InAl₂P₃ (P3m1, #156) was studied in DFT (PBEsol) (remark: doubtful: it includes the strain energy of another functional's geometry), where its energy of formation equals 0.10 eV per atom. tetragonal ZrO₂ was studied in DFT (PBEsol) (remark: doubtful), where its hole mass (harmonic mean over directions) equals 1.494 m_e. Within DFT (PBE), the Ti₂N₂O (010) surface (Cmc2₁, #36) (d_slab = 6.1 Å) is found to have a mean distance to the nearest neighbour of 1.809 Å, a distance between the film's outermost nuclei of 5.857 Å and a shortest distance between two atoms of 1.762 Å. Within DFT (PBEsol), the Rb₄PtPdC₄ (112̄0) surface (P3̄m1, #164) (d_slab = 8.0 Å) is found to have an electron affinity of 1.82 eV. the antifluorite K₂PtCl₆ (110) surface (d_slab = 6.9 Å) was studied in BLYP, where its ionization potential equals 6.54 eV. Within r2SCAN meta-GGA, V_{Cd}⁰ (site 4 of 5) in Cd₅Zn₅S₂Te₈ (P1, #1) (supercell size: 40 atoms, reference: pure elements) is found to have a defect formation energy of 2.52 eV. A two-dimensional (2D) nanosheet of Sb₂Se₃ (Pnma, #62) (thickness of 2 layers) was studied in r2SCAN+D4, where its electron affinity equals 4.18 eV. When Sb2Se3 (Pnma) is measured, the electron affinity is 4.15 eV. The (101) surface of SrFe2As2 (I4/mmm) (11.3 Å film) was studied in r2SCAN meta-GGA (remark: doubtful), where its work function equals 4.36 eV. P_{N} (site 2 of 2) in Ti₂NbCN₂ (Imm2, #44) (with 10% phosphorus) was studied in r2SCAN meta-GGA, where its density of states within about 0.4 eV of the Fermi level equals 0.382 states/eV per atom. A two-dimensional (2D) nanosheet of La₂C₂IBr was studied in DFT (PBE), where its density of states within about 0.4 eV of the Fermi level equals 0.295 states/eV per atom. Within DFT-LDA, the (001) surface of scheelite-type RbTcO4 (I41/a) (9.8 Å film) is found to have an ionization potential of 7.82 eV. Within SevenNet-0 (machine-learned potential), Pt_{Fe} (12-fold site) in Fe₂As (P4/nmm, #129) (1 out of 16) is found to have a substitution energy of 0.36 eV. Within DFT (PBE), the (11-20) surface of CuPt-ordered Ga2AsSb (R3m) (6.4 Å film) is found to have a theoretical band gap of 0.18 eV. In the lab, bulk GaAs0.5Sb0.5 (alloy, F-43m) shows a band gap of 0.81 eV. Within PET-OMat-S (machine-learned potential), Li_{Sn}⁰ (next to 13 Li and 1 Sn) in Li₇Sn₂ (Cmmm, #65) (supercell size: 36 atoms, chemical potential limit: Sn-rich) is found to have a defect formation energy of 1.94 eV. Within DFT (PBEsol), 1T-PtTe₂ is found to have a volume of 24.1 Å³ per atom. In the lab, it shows a volume of 24.43 Å³/atom (diffraction). Within BLYP, the KHg₂ (100) surface (Imma, #74) (d_slab = 10.2 Å) (remark: doubtful: it includes the strain energy of another functional's geometry) is found to have a surface energy of 0.07 J/m². Nb₄CN₃ (Pm3̄m, #221) was studied in DFT (PBE), where its density of states within about 0.4 eV of the Fermi level equals 0.482 states/eV per atom and its highest zone-centre vibration of the computed cell equals 555.5 cm⁻¹. the rock-salt MgSe (001) surface (d_slab = 13.6 Å) was studied in HSE06@PBE, where its ionization potential equals 5.85 eV. the ordered In₀.₅Ga₀.₅N (110) surface (I4̄2d, #122) (d_slab = 5.1 Å) was studied in HSE06@PBE, where its electron affinity equals 4.57 eV. Within PET-MAD-S 1.6 (machine-learned potential), Zn_{Cu} in Cu (1 out of 27) is found to have a substitution energy of -0.37 eV. the hexagonal close-packed Li (0001) surface (d_slab = 12.7 Å) was studied in rSCAN, where its work function equals 3.40 eV. In the lab, Li (Im-3m) shows a work function of 2.93 eV (polycrystal, field emission). the Ni₃Ga₄ (001) surface (C2/m, #12) (d_slab = 4.6 Å) was studied in DFT (PBEsol), where its work function equals 4.53 eV. Within r2SCAN meta-GGA, Sn2Si5Ge7 (Cm) is found to have a lattice constant a of 6.984 Å, a lattice constant b of 12.09 Å and a lattice constant c of 23.27 Å. Within DFT (PBEsol), the MgY₂C₂ (112̄0) surface (P6̄m2, #187) (d_slab = 3.7 Å) is found to have a surface energy of 0.90 J/m². Sb_{Si} (9-fold site) in α-Ta₅Si₃ (with 16.7% antimony) was studied in DFT (PBEsol), where its density of states within about 0.4 eV of the Fermi level equals 0.438 states/eV per atom. MoSiC2 (P63mc) was studied in DFT (PBEsol), where its lowest optical phonon at the zone centre (negative if imaginary) equals 75.28 cm⁻¹. Within r2SCAN meta-GGA, a (110) film of TaC (about 9 Å thick, with Nb for the outermost Ta) is found to have a density of states within about 0.2 eV of the Fermi level of 0.324 states/eV per atom. the AlSb (110) surface (d_slab = 4.4 Å) was studied in optB86b-vdW, where its electron affinity equals 3.86 eV. Experimentally, it has an electron affinity of 3.6 eV (single crystal, (110) face, 300 K). Zn_{Al} in TaOs₂Al (Fm3̄m, #225) (1 out of 8) was studied in DFT (PBEsol), where its lattice constant a equals 6.172 Å, its mean distance from the doped site to its 8 nearest neighbours equals 2.693 Å and its change in volume per atom equals 0.017 %. Within r2SCAN meta-GGA, V_{Co}⁰ in RhCoAl₂ (P4/mmm, #123) (supercell size: 32 atoms) is found to have a density of states within about 0.4 eV of the Fermi level of 0.257 states/eV per atom, a spin polarisation near the Fermi level of 15.01 %, a net spin moment of the cell of 1.387 μB and a largest spin moment on one atom of 0.646 μB. The (100) surface of Co2InSb (P21) (9.9 Å film) was studied in DFT (PBEsol), where its density of states within about 0.2 eV of the Fermi level equals 1.048 states/eV per atom, its spin polarisation near the Fermi level equals -50.74 % and its largest spin moment on one atom equals 1.079 μB. Within DFT (PBEsol), the (100) surface of Au2SnTe3 (Imm2) (6.8 Å film) is found to have a mean distance to the nearest neighbour of 2.686 Å, a distance between the film's outermost nuclei of 5.094 Å and a shortest distance between two atoms of 2.643 Å.